Simulation summary

We ran PBEsol on a neutral vacant sulfur site (next to 6 Zr) in ZrHfCS (P-6m2, no. 187) (32-site supercell) and found that its N(E) within ~0.4 eV of E_F is 0.257 states/eV per atom.
We ran r2SCANh on lanthanum incorporated on the barium sublattice in CoBaSO (P2_1/m, no. 11) (substitution level 1/8) and found that its calculated largest eigenvalue gap in the neighborhood of the Fermi level is 1.562 eV, its calculated E_LUMO − E_HOMO is 1.562 eV, its net μ_spin per cell is 1 Bohr magnetons and its maximum local spin moment is 2.417 Bohr magnetons. In the lab, undoped CoBaSO (Cmcm) shows a band gap of 1.3 eV (single crystal, 295 K, optical conductivity from reflectance).
When a neutral vacant germanium site in CsGeBrI2 (P1, no. 1) (30-atom cell, μ_i = μ_i(pure element)) is calculated with PBEsol (remark: doubtful), the energy of formation is 1.12 eV.
When IrTiO4 (I4_1md, no. 109) is calculated with PBEsol (remark: doubtful: the average over energy may be far from the value at the Fermi level itself, and can even change the other way), the N(E) within ~0.4 eV of E_F is 0.428 states/eV per atom.
When Al2InP2Sb (Imm2, no. 44) is calculated with PBEsol, the bulk modulus is 68 GPa.
When neutral lithium at an interstitial site in Sn3TiS6Se2 (R-3m, no. 166) (24-site supercell) is calculated with r2SCAN, the maximum host-atom displacement is 0.076 Å.
When a neutral vacant indium site (site 4 of 6) in AlIn6As2Sb5 (Cm, no. 8) (42-site supercell) is calculated with PBEsol (remark: doubtful: the moment doesn't fit the electron count, so bands are partly filled on this k-mesh), the net μ_spin per cell is 0.574 Bohr magnetons and the maximum local spin moment is 0.075 Bohr magnetons.
When Zn8Mg2Se2Te5S3 (Pm, no. 6) is calculated with SevenNet-l3i5 (machine-learned potential), the arithmetic mean of the Voigt and Reuss shear moduli is 19.11 GPa, the VRH Young's modulus is 50.81 GPa, the highest zone-center phonon frequency of the computed cell is 335.8 cm^-1, the excess enthalpy over a mechanical mixture of R3m MgZn4SeTe4 and R3m MgZn4SeS4 is 19.43 meV/atom, the isotropic Poisson ratio (VRH) is 0.329 and the aggregate compressional wave velocity V_P is 4.018 km/s.
When fluorine incorporated on the oxygen sublattice (next to 3 Ga and 1 Ni) in inverse spinel Ga2NiO4 (Imma, no. 74) (substitution level 1/16) is calculated with HSE06 (remark: not the ground state; doubtful: the moment doesn't fit the electron count, so bands are partly filled on this k-mesh), the calculated largest eigenvalue gap in the neighborhood of the Fermi level is 2.426 eV, the calculated E_LUMO − E_HOMO is 0.000 eV, the net μ_spin per cell is 7.75 Bohr magnetons and the maximum local spin moment is 1.726 Bohr magnetons. In the lab, Ga2NiO4 (alloy, Fd-3m) shows a band gap of 3.8 eV (film, spectroscopic ellipsometry).
When SnCu4SiSe2Te4 (Cm, no. 8) is calculated with PBEsol, the V/N is 24.9 Å^3/atom.
When CuNi2Co (P4/mmm, no. 123) is calculated with r2SCAN, the ΔH_f is 0.01 eV/atom.
We ran TM on neutral boron at an interstitial site in ZnCa3 (Cmcm, no. 63) (24-site supercell) and found that its N(E) within ~0.4 eV of E_F is 0.973 states/eV per atom.
We ran r2SCAN+SOC on a neutral calcium interstitial in Au4LaCa3 (Im-3m, no. 229) (32-atom cell, μ_i = μ_i(pure element)) (remark: doubtful: it includes the strain energy of another functional's geometry) and found that its energy of formation is 2.48 eV.
We ran PBEsol on Co6Fe2Sc3Zr5 (C2, no. 5) (remark: doubtful: it relaxed to a cell whose proportions differ from the given one's by over 8%) and found that its V/N is 15.1 Å^3/atom.
We ran HISS on a (11-20) film of HfAgZn (about 9 Å thick, with In for the outermost Ag) and found that its N(E) within ~0.2 eV of E_F is 0.425 states/eV per atom.
We ran PBEsol on Sr2NH (R-3m) and found that its ΔH_f is -0.70 eV/atom.
When a neutral Zr vacancy (17-fold site) in Zr5Sb3S (P-31m) (54-atom cell) is calculated with OFR2, the N(E) within ~0.4 eV of E_F is 0.566 states/eV per atom.
When a neutral In vacancy in InCoSb (F-43m) (24-atom cell, from the pure elements) is calculated with MS0 (remark: doubtful: it includes the strain energy of another functional's geometry), the energy of formation is 1.65 eV.
We ran rVV10 on Sn3Se4 (C2/m) and found that its unit-cell edge length a is 7.183 Å, its unit cell dimension b is 4.164 Å, its length of lattice vector c is 13.37 Å, its density ρ is 5.699 g/cc, its nearest-neighbor distance averaged over all atoms is 2.871 Å and its average distance between Sn and its 6 nearest neighbours is 2.964 Å.
When IrRh4In5 (P4/mmm) is calculated with HSE06, the N(E) within ~0.2 eV of E_F is 0.269 states/eV per atom.
We ran PBEsol on Cu2Au3Co3Sc8 (I4/mmm, no. 139) and found that its density ρ is 7.747 g/cc, its nearest-neighbor distance averaged over all atoms is 2.772 Å, its unit-cell edge length a is 4.581 Å, its length of lattice vector c is 25.62 Å, its average distance between Au and its 8 nearest neighbours is 2.794 Å and its average distance between Co and its 8 nearest neighbours is 2.794 Å.
We ran WC on the (100) surface plane of Pb2Lu (I4/mmm, no. 139) (11.5 Å thick) (remark: doubtful: it includes the strain energy of another functional's geometry) and found that its surface energy γ is 0.82 J/m^2.
When ScSe2 (P-1, no. 2) is calculated with HSE06+D3, the CBM effective mass is 0.48 m0.
We ran HSE06 on neutral lithium at an interstitial site in Cd5Mg3S6Se2 (Cm, no. 8) (32-site supercell) and found that its calculated largest eigenvalue gap in the neighborhood of the Fermi level is 2.282 eV and its calculated E_LUMO − E_HOMO is 0.000 eV.